DFT results

optB86b-vdW gives AlScN2 [P4/mmm] (shear strain of +4.5% between the [100] and [001] directions) a hole effective mass (harmonic mean over directions) of 0.323 m_0, an E_strained − E_unstrained of 12.76 meV per atom and a shear stress σs of 9.019 GPa. MS2 predicts that scandium aluminate [I4/mcm] (16 GPa) has a calculated VBM–CBM gap of 3.09 eV. GW (G0W0@PBE) predicts that CuPt-ordered AlGaAs2 (-4.5% strain applied along the [0001] axis) has a calculated minimum direct energy gap of 1.154 eV. PBE gives In2GaAlO6 [Cm] a calculated VBM–CBM gap of 1.83 eV. PET-OMat-S (machine-learned potential) gives YScInN3 [Cm] a volume of 13.1 Å³/atom. LDA gives TiNbSr2O6 [P4/mmm] a volume of 12.1 Å³/atom. LDA predicts that CuAu-ordered Ga2AsSb [P-4m2] (on the lattice of Al2AsSb) (remark: doubtful) has a Voigt–Reuss–Hill shear modulus of 35.67 GPa, an aggregate Young's modulus Y (VRH) of 89.25 GPa, a C11 of 111.4 GPa, a C12 of 26.40 GPa, a C13 of 41.58 GPa and a C33 of 96.33 GPa. PW91 gives a two-dimensional structure of WSeTe (+6% uniaxial strain along the shortest lattice vector) an E_strained − E_unstrained of 24.77 meV per atom and a uniaxial stress (tension positive) of 3.873 N/m. PBE predicts that TiNb2TaC4 [P2/m] (-0.8% biaxial strain in the (010) plane) has a volume of 10.9 Å³/atom. PBEsol gives PdPt2Co3 [P4/mmm] (+1.6% strain applied along the [110] axis) a mean lateral strain ε_lat of -0.559 %. PW91 gives bismuth oxyselenide [I4/mmm] (remark: doubtful: it includes the strain energy of another functional's geometry) a formation energy of -1.01 eV per atom. Experimentally, Bi2O2Se (I4/mmm) has a formation enthalpy of -437.7 kJ/mol (298 K, temperature dependence of measured decomposition pressure). PBE predicts that CdO [Fm-3m] has a lattice constant a of 4.783 Å, a density ρ of 7.796 g/cc, an average nearest-neighbor distance of 2.391 Å, a shortest O–neighbor distance in the first coordination shell of 2.391 Å and a distance from oxygen to the furthest atom in its first coordination sphere of 2.391 Å. Experiment gives it a = 4.695 Å (rock salt, X-ray diffraction) and a density of 8 g/cm³. HSE06 gives Bi2LuO4Cl [P4/mmm] a calculated VBM–CBM gap of 2.45 eV. r2SCAN gives cubic rubidium fluosilicate [Fm-3m] (+1% strain applied along the [001] axis) a CBM effective mass of 0.54 m_0. MACE-MPA-0 (machine-learned potential) predicts that In2Al4PAs5 [Cm] has a minimum optical phonon frequency ω_min at the Γ point (imaginary modes negative) of 52.71 cm⁻¹. HSE06 gives a two-dimensional structure of lead monoxide an electron affinity of 1.78 eV. PBEsol predicts that Sn2PbBaO6 [P4/mmm] (remark: doubtful) has a hole effective mass (harmonic mean over directions) of 1.404 m_0. PBEsol predicts that Mn2GaAl [Pmmm] has a magnetic moment of 1.21 Bohr magnetons per atom. Stillinger-Weber (force field) predicts that Zn2HgCdS4 [P3m1] (under biaxial strain of +2% in the (0001) plane) has a volume of 22.7 Å³/atom. r2SCAN+rVV10 predicts that Pd5La [P6/mmm] has an incompressibility of 147 GPa. AM05 gives In3PAsSb [P3m1] a calculated VBM–CBM gap of 0.00 eV. GLLB-SC gives W3MoSe8 [Pmm2] a calculated minimum direct energy gap of 1.447 eV. PBEsol predicts that ZnCdMg2Se4 [R-3m] (remark: doubtful) has a hole effective mass (harmonic mean over directions) of 0.604 m_0. PBEsol gives a sheet of Sb2SeTe2 (+1.5% biaxial strain in its plane) (remark: doubtful) an ionisation energy of 5.03 eV. PBE0@PBE predicts that Nb2LiNaO6 [R3] has a calculated minimum direct energy gap of 5.860 eV. PBE predicts that hafnium orthosilicate [F-43m] (under biaxial strain of -2.4% in the (001) plane) has a volume of 23.0 Å³/atom. Measurements on unstrained HfSiO4 (I41/amd) find a volume of 10.73 Å³/atom (diffraction). r2SCAN predicts that a two-dimensional structure of Ga5InTe6 (+2.4% in-plane biaxial strain) has an average nearest-neighbor distance of 2.598 Å, a thickness excluding van der Waals radii of 5.423 Å, a shortest In–neighbor distance in the first coordination shell of 2.590 Å and a distance from indium to the furthest atom in its first coordination sphere of 2.854 Å. PBEsol gives a sheet of AlBCO (remark: doubtful) an electron affinity of 3.24 eV. r2SCAN+D3(BJ) predicts that Sn5MgO6 [P4mm] (at 2 GPa) has a lattice constant a of 3.801 Å, a lattice constant c of 13.53 Å, a density ρ of 6.064 g/cc, an average nearest-neighbor distance of 2.144 Å, a shortest Mg–neighbor distance in the first coordination shell of 1.953 Å and a distance from magnesium to the furthest atom in its first coordination sphere of 1.953 Å. rVV10 gives AlB2As3 [P3m1] (under biaxial strain of -0.8% in the (0001) plane) a lattice constant a of 3.382 Å, a lattice constant c of 21.34 Å, a density ρ of 4.295 g/cc, an average nearest-neighbor distance of 2.204 Å, a shortest Al–neighbor distance in the first coordination shell of 2.523 Å and a distance from aluminum to the furthest atom in its first coordination sphere of 2.691 Å. PBE predicts that Hf2CsP2 [I4/mmm] has a volume of 30.1 Å³/atom. rigid-ion Morse (force field) predicts that Mg4GeSiO8 [P3m1] (-1.6% strain applied along the [0001] axis) has an E_strained − E_unstrained of 2.451 meV per atom and an applied uniaxial stress (σ > 0 for tension) of -4.375 GPa.